{"compound": "Bi6O12Te", "space_group": "R-3", "method": "r2SCAN", "net magnetization [μ_B/atom]": 0.00}
{"compound": "Ruddlesden-Popper Al2O7Sm2Sr", "method": "r2SCAN", "remark": "4f moments left out", "net magnetization [μ_B/atom]": 0.00}
{"compound": "Ni4Sr3Zn4", "space_group": "Immm", "method": "r2SCAN", "crystallographic density D_x [g/cm3]": 6.07, "signed distance to the hull of all other phases (positive above) [meV/atom]": 145, "atomization energy per atom [eV per atom]": 2.78, "N(E_F) [per eV per atom]": 0.51}
{"compound": "Ge2La3Zn2", "space_group": "Immm", "method": "r2SCAN", "enthalpy of formation [eV per atom]": -0.76}
{"compound": "wurtzite CuI", "space_group": "P63mc", "method": "derived from the RPA on a second structure type (on r2SCAN's orbitals)", "absolute value of the energy difference with respect to the NaCl-type structure in the random-phase approximation [meV/atom]": 222}
{"compound": "Ni2GaGe3", "space_group": "P-4m2", "method": "r2SCAN", "enthalpy of formation [eV per atom]": -0.20}
{"compound": "B2 CoTi", "space_group": "Pm-3m", "method": "r2SCAN", "enthalpy of formation [eV per atom]": -0.41, "measured": "formation enthalpy -82.6 kJ/mol (298 K, direct synthesis calorimetry)"}
{"compound": "AgCs2NbS4", "space_group": "Fddd", "method": "HSE06", "computed minimum direct energy gap [eV]": 3.27}
{"compound": "Ni4ZnAl3", "space_group": "Pmmm", "method": "r2SCAN", "volume per atom [Å^3/atom]": 11.7}
{"compound": "BaGdGe2Zn2(0001)", "space_group": "P63/mmc", "method": "r2SCAN", "E_surf [J/m2]": 0.90}
{"compound": "Ba2O7Si2Zn", "space_group": "C2/c", "method": "HSE06", "computed minimum direct energy gap [eV]": 6.07, "computed SOC-corrected band gap [eV]": 5.92}
{"compound": "NSiV3", "space_group": "Cmcm", "method": "r2SCAN", "enthalpy of formation [eV per atom]": -0.90}
{"compound": "BaCl6Sn2", "space_group": "P-31m", "method": "r2SCAN+rVV10", "enthalpy of formation [eV per atom]": -1.72}
{"compound": "Sc2Zn(010)", "space_group": "Cmcm", "method": "r2SCAN", "E_surf [J/m2]": 1.32}
{"compound": "211 MAX phase vanadium aluminum carbide", "method": "MS2", "net magnetization [μ_B/atom]": 0.00}
{"compound": "BaCu3Ni2", "space_group": "Cmcm", "method": "r2SCAN", "bulk elastic modulus [GPa]": 87}
{"compound": "YB5O9", "space_group": "P21/c", "method": "diffusion Monte Carlo on cohesion (with LDA's fixed nodes)", "cohesive energy E_coh from diffusion quantum Monte Carlo [eV per atom]": 6.80}
{"compound": "CoFe4Ga", "space_group": "P4/mmm", "method": "the RPA on formation and cohesion (on r2SCAN's orbitals)", "cohesive energy E_coh from ACFDT-RPA [eV per atom]": 4.06}
{"compound": "rock-salt lanthanum bismuthide", "method": "the RPA on the bulk modulus (on r2SCAN's orbitals)", "RPA bulk modulus [GPa]": 56, "measured": "bulk modulus 52 GPa (rock salt (B1), powder, high-pressure synchrotron XRD)"}
{"compound": "AsRhTi", "space_group": "Pnma", "method": "r2SCAN+DMFT at 600 K with a fixed double counting", "spectral weight on magnetic ions normalised to the total at the poorer edge of the DMFT energy gap, assigned 0 if there is no gap or a broad band sets it [%]": 0.00}
{"compound": "Li6CoCl8", "space_group": "Fm-3m", "method": "r2SCAN", "computed minimum direct energy gap [eV]": 1.83}
{"compound": "Gd2S3-type scandia", "method": "r2SCAN", "modulus of rigidity (G) [GPa]": 81.7, "Young's modulus [GPa]": 213, "measured": "Sc2O3 (Ia-3): Young's modulus 241.24 GPa (ceramic, transparent, low porosity); Sc2O3 (cubic, Ia-3): shear modulus 90 GPa (293 K)"}
{"compound": "η-carbide CMo6Ni6", "method": "r2SCAN", "modulus of rigidity (G) [GPa]": 130, "Young's modulus [GPa]": 339}
{"compound": "Cu7Ag", "space_group": "Pmmm", "method": "r2SCAN", "modulus of rigidity (G) [GPa]": 46, "Young's modulus [GPa]": 125}
{"compound": "Ca3BN3", "space_group": "P4/mmm", "method": "derived from diffusion Monte Carlo on cohesion (with LDA's fixed nodes) and from the RPA on formation and cohesion (on r2SCAN's orbitals)", "cohesive-energy deficit in the random-phase approximation (RPA) [eV per atom]": 0.26}
{"compound": "Ni4Sb", "space_group": "I4/m", "method": "PBEsol+DMFT at 600 K with a fixed double counting, paramagnetic", "PM-state E_gap (DMFT) [eV]": 0.0, "DFT+DMFT mass enhancement factor": 1.56, "DMFT electronic specific heat coefficient per formula unit [mJ/(mol K²)]": 14.4, "largest unscreened (instantaneous) local moment along one axis within DMFT [Bohr magnetons]": 0.98, "largest long-lived local moment along one axis in paramagnetic DMFT [Bohr magnetons]": 0.12}
{"compound": "Ba2MnTe3", "space_group": "Pnma", "method": "r2SCAN", "net magnetization [μ_B/atom]": 0.00}
{"compound": "zirconium disilicide (ZrSi2)", "space_group": "Cmcm", "method": "r2SCAN", "bulk elastic modulus [GPa]": 130}
{"compound": "AsGaSZn", "space_group": "R3m", "method": "HSE06, with r2SCAN's spin-orbit correction", "computed absorber band gap in the cell [eV]": 1.88}
{"compound": "Co2Fe13(60-1)", "space_group": "C2/m", "method": "r2SCAN", "E_surf [J/m2]": 2.56}
{"compound": "CaGeNi", "space_group": "P4/nmm", "method": "r2SCAN", "volume per atom [Å^3/atom]": 19.0}
{"compound": "KPZn", "space_group": "P63/mmc", "method": "LAK", "volume per atom [Å^3/atom]": 24.6, "measured": "volume 24.48 Å³/atom (diffraction)"}